Simulation summary

revTPSS run on MnTe (manganese telluride) (space group Fm-3m) (remark: not the ground state) finished: V/N = 23.5 Å³ per atom [measured: MnTe (P63/mmc): volume = 25.08 Å³/atom (diffraction)]
SevenNet-0+D3(BJ) (machine-learned potential) run on Sc2AsPO8 (space group I-4m2), +2% uniaxial strain along [100] finished: V/N = 11.3 Å³ per atom